DFT results

At the DFT (r2SCAN) level, orthorhombic Zn3Ni6V2Ta (Cmmm, no. 65) shows a DOS within ~0.4 eV of E_F of 0.620 states/eV per atom, a G_Hill of 86.82 GPa, a polycrystalline Young's modulus (Hill) of 226.5 GPa, a mixing energy relative to VNi2Zn and TaNi2Zn in the P4/mmm structure of -9.096 meV/atom, a ν (Hill average) of 0.305 and a polycrystalline longitudinal sound velocity of 5.677 km s⁻¹.
According to hybrid DFT (HSE06), neutral antisite Pt on the Fe sublattice (next to 5 Ni and 7 Pt) in monoclinic Ni4PdPt4Fe3 (Pm, no. 6) (pure-element reservoirs, 24-atom supercell) (remark: doubtful: it includes the strain energy of another functional's geometry) has an E_form of 1.19 eV.
At the DFT-PBEsol level, orthorhombic Pd2LiAu4 (Immm, no. 71) shows a formation energy per atom of -0.22 eV/atom.
According to DFT (r2SCAN), the (0001) surface of Pd6Ga8Al (R-3) (10.3 Å film) has a ⟨d_NN⟩ of 2.533 Å, a z_max − z_min of the slab's atomic positions of 8.626 Å and a shortest nearest-neighbor distance of 2.496 Å.
At the DFT-PBEsol level, monoclinic Sn2Ir2Mg (P2/c, no. 13) shows a DOS within ~0.4 eV of E_F of 0.407 states/eV per atom.
According to hybrid DFT (HSE06), Ba4Sb3 (I-43d) has a DOS within ~0.4 eV of E_F of 0.845 states/eV per atom.
According to hybrid DFT (HSE06), beta-strontium hafnium sulfide has a computed smallest direct gap of 2.320 eV.
At the OFR2 level, a neutral native Mg interstitial in tetragonal AlMg7 (I4/mmm, no. 139) (40-atom supercell, Al-rich conditions) (remark: doubtful: it includes the strain energy of another functional's geometry) shows an E_form of 1.59 eV.
At the DFT (r2SCAN) level, the (110) surface of tetragonal RuY2Ca (P4/mmm, no. 123) (9.6 Å thick layer) shows a ⟨d_NN⟩ of 3.015 Å, a z_max − z_min of the slab's atomic positions of 8.201 Å and a shortest nearest-neighbor distance of 2.716 Å.
According to hybrid DFT (HSE06), tetragonal AlCu2Ni (I-4m2, no. 119) has a DOS within ~0.4 eV of E_F of 0.307 states/eV per atom.
At the PET-MAD-S 1.6 (machine-learned potential) level, a neutral Nb-on-In antisite in Nb3In (P4/mmm) (32-atom cell, Nb-rich) shows an E_form of 0.31 eV.
At the DFT (LDA) level, tetragonal GaRh2CaGe (P4/nmm, no. 129) shows a DOS within ~0.2 eV of E_F of 0.401 states/eV per atom.
According to DFT (r2SCAN), Sc substituting for Sr (6-fold site) in palmierite-type strontium orthovanadate (1 out of 12) has an a-axis lattice constant of 5.626 Å, a cell parameter along the c axis of 19.74 Å, an average distance from the dopant site to its 6 nearest neighbors of 2.207 Å and a change in cell volume per atom of -1.295 %.
According to hybrid DFT (HSE06), monoclinic InAlW2O8 (Cm, no. 8) has an Al–neighbour distance averaged over the 6 closest atoms of 1.929 Å and an In–neighbour distance averaged over the 6 closest atoms of 2.118 Å.
At the DFT (r2SCAN) level, hexagonal Na3Ba3PBi2 (P-62m, no. 189) shows a formation energy per atom of -0.94 eV/atom.
According to DFT (r2SCAN), the (100) surface of tetragonal CdCsAs (P4/nmm, no. 129) (13.8 Å thick layer) has a surface energy per unit area of 0.37 J m-2.
When Co2B (I4/mcm) is measured, the ordered moment is 0.8 μB (tetragonal CuAl2-type, for Co). At the DFT (r2SCAN) level, tetragonal Co2B (dicobalt boride) (I4/mcm, no. 140) shows a DOS within ~0.4 eV of E_F of 0.645 states/eV per atom, a spin polarisation near the Fermi level of -60.47 % and a largest on-site spin moment of 1.444 μ_B.
At the DFT (r2SCAN) level, neutral antisite Cu on the Si sublattice in tetragonal Cu2Zr2GeSiSb2 (P-4m2, no. 115) (supercell of 32 atoms) shows an avg. 1NN radial relaxation around the defect (+ outward, − inward) of 0.012 Å and a max. displacement of host atoms of 0.071 Å.
At the SevenNet-0+D3(BJ) (machine-learned potential) level, MgCdO2 (Pmmn) shows an average volume per atom of 11.4 Å³/atom.
At the LAK level, Bi substituting for Pd in tetragonal NiPdGe (P4/nmm, no. 129) (1 out of 8) (remark: doubtful: it includes the strain energy of another functional's geometry) shows a substitution energy E_sub of 3.79 eV.
At the PET-OMAD-S (machine-learned potential) level, Ga substituting for Zn (next to 1 Ni and 2 Zn) in orthorhombic Zn3NiLa2 (Pmm2, no. 25) (1 out of 12) (remark: doubtful: it relaxed to a cell whose proportions differ from the given one's by over 8%) shows a substitution energy E_sub of -0.62 eV.
At the hybrid DFT (HSE06) level, W substituting for Sn in hexagonal SnCu3 (P63/mmc, no. 194) (25% W doping) shows a DOS within ~0.4 eV of E_F of 0.266 states/eV per atom.
According to SevenNet-0 (machine-learned potential), neutral interstitial O in trigonal Al6InScN8 (P3m1, no. 156) (pure-element reservoirs, 48-atom supercell) has an E_form of 0.30 eV.
At the PBEsol+SOC level, the (001) surface of cubic TbB12 (terbium dodecaboride) (Fm-3m, no. 225) (7.4 Å thick layer) shows a DOS within ~0.2 eV of E_F of 0.624 states/eV per atom, a largest on-site spin moment of 5.687 μ_B and a maximum on-site orbital magnetic moment (absolute value) of 1.281 μ_B.